Computed values

monoclinic zirconia (P2_1/c)
functional: HSE06@PBE
theoretical minimum direct band gap: 5.695 eV
measured: smallest direct gap 5.3 eV (monoclinic, electron energy loss spectroscopy)

6R-PbI2 (R-3m), sheet, 2 layers
functional: DFT (LDA)
theoretical minimum direct band gap: 2.326 eV
measured: PbI2 (P63mc): optical gap 2.58 eV (nanostructure, 3 layers, 3 nm, 4 K, exciton photoluminescence peak wavelength)

ZnO (P42/mnm), (100) surface, 11.0 Å film
functional: DFT-r2SCAN
theoretical minimum direct band gap: 1.405 eV
measured: bulk ZnO (P63mc): band gap 3.2 eV (bulk)

B1 cadmium sulfide, (110) surface plane, t_film = 17.2 Å
functional: DFT-HSE06
theoretical minimum direct band gap: 0.917 eV
measured: bulk CdS (hexagonal, P63mc): band gap 2.42 eV

rhombohedral lanthanum aluminate
functional: DFT-PBE
theoretical minimum direct band gap: 4.091 eV
measured: band gap 5.6 eV (single crystal, optical measurement)

Hg3O2Cl2 (P2_1/c), (010) surface plane, t_film = 10.6 Å
functional: DFT-r2SCAN
remark: doubtful: the cells may differ in a second way, such as a distortion that only some of them made, so their differences needn't come from the stated change
theoretical minimum direct band gap: 2.183 eV

CuPt-ordered In0.5Al0.5P, (11-20) surface plane, t_film = 8.1 Å
functional: DFT-HSE06
theoretical minimum direct band gap: 2.513 eV
measured: In0.5Al0.5P (zincblende random alloy, F-43m): smallest direct gap 2.6 eV (film, low-temperature optical absorption)

CdZn3S2Se2 (P3m1), (11-20) surface plane, t_film = 10.0 Å
functional: PBE0@PBE
theoretical minimum direct band gap: 3.313 eV

chalcopyrite copper gallium diselenide, (110) surface plane, t_film = 7.9 Å
functional: vdW-DF2
theoretical minimum direct band gap: 1.206 eV
measured: bulk CuGaSe2 (chalcopyrite, I-42d): band gap 1.67 eV

ordered PbS0.5Se0.5 (R-3m), (11-20) surface plane, t_film = 8.5 Å
functional: DFT-HSE06
theoretical minimum direct band gap: 1.822 eV
measured: bulk PbS0.5Se0.5 (alloy, Fm-3m): band gap 0.33 eV (300 K)

hexagonal lanthanum oxide (P-3m1), (11-20) surface plane, t_film = 5.9 Å
functional: HSE06@PBE
theoretical minimum direct band gap: 3.863 eV
measured: La2O3 (C-form, Ia-3): optical gap 5.6 eV (film, onset of strong absorption, UV absorption edge)

2H-tin disulfide (P-3m1), two-dimensional (2D) nanosheet, number of layers: 4
functional: DFT (LDA)
theoretical minimum direct band gap: 1.516 eV
measured: bulk SnS2 (CdI2 type, P-3m1): smallest direct gap 2.88 eV (single crystal, forbidden direct transitions, optical absorption)

CdZnS2 (R3m), (11-20) surface, 7.9 Å film
functional: DFT-HSE06
theoretical minimum direct band gap: 3.143 eV

ordered Ga0.5Al0.5N (P3m1)
functional: DFT-r2SCAN
theoretical minimum direct band gap: 3.420 eV

ordered Ge0.5Si0.5O2 (I4_1md), (110) surface plane, t_film = 4.3 Å
functional: DFT (LDA)
theoretical minimum direct band gap: 3.123 eV

GeBiSbSe4 (R3m)
functional: PW91
theoretical minimum direct band gap: 0.444 eV

zinc silicon nitride (ZnSiN2) (R-3m), (11-20) surface plane, t_film = 8.5 Å
functional: HSE06@PBE
theoretical minimum direct band gap: 2.602 eV

germanium (Ge), (111) surface plane, 6.7 Å thick hydrogen-passivated film
functional: DFT-HSE06
theoretical minimum direct band gap: 1.262 eV

ordered AlAs0.5Sb0.5 (R3m), (11-20) surface plane, t_film = 4.2 Å
functional: DFT-PBE
theoretical minimum direct band gap: 1.813 eV

beta-potassium bismuth sulfide, (10-10) surface plane, t_film = 7.2 Å
functional: HSE06@PBE
theoretical minimum direct band gap: 1.055 eV
measured: bulk KBiS2 (alloy, Fm-3m): band gap 1.23 eV (diffuse reflectance)

ordered In0.5Al0.5Sb (R3m), (11-20) surface plane, t_film = 4.4 Å
functional: DFT (LDA)
theoretical minimum direct band gap: 1.342 eV

In3P2As (Imm2)
functional: DFT-HSE06
theoretical minimum direct band gap: 0.897 eV

In3AlGaP5 (Cm)
functional: HSE06@PBE
theoretical minimum direct band gap: 1.948 eV

wurtzite gallium arsenide (P6_3mc)
functional: HSE06@PBE
theoretical minimum direct band gap: 1.116 eV
measured: GaAs (cubic, F-43m): band gap 1.42 eV (direct)

InGa2As3 (I-4m2)
functional: DFT-HSE06
theoretical minimum direct band gap: 0.581 eV

Sc2AlN3 (I4/mmm), (001) surface plane, t_film = 13.1 Å
functional: PW91
theoretical minimum direct band gap: 0.193 eV

CdHgSSe (P3m1), (11-20) surface plane, t_film = 8.6 Å
functional: DFT-PBEsol
theoretical minimum direct band gap: 1.173 eV

SnSi2Ge3 (I-4m2), (100) surface plane, 6.1 Å thick hydrogen-passivated film
functional: HSE06@PBE
theoretical minimum direct band gap: 1.675 eV

half-Heusler ScAuSn, (110) surface plane, t_film = 4.5 Å
functional: DFT-PBE
theoretical minimum direct band gap: 0.345 eV

PZT 50/50 (Pb2ZrTiO6) (Amm2), (010) surface plane, t_film = 4.0 Å
functional: DFT-PBE
theoretical minimum direct band gap: 1.585 eV

c-boron arsenide, (110) surface plane, t_film = 20.4 Å
functional: DFT-r2SCAN
theoretical minimum direct band gap: 1.758 eV
measured: bulk BAs (F-43m): smallest direct gap 4.12 eV (298 K, ellipsometry)

Ag2Cu3Cl4Br (R3m), (11-20) surface plane, t_film = 5.9 Å
functional: DFT-PBE
theoretical minimum direct band gap: 1.432 eV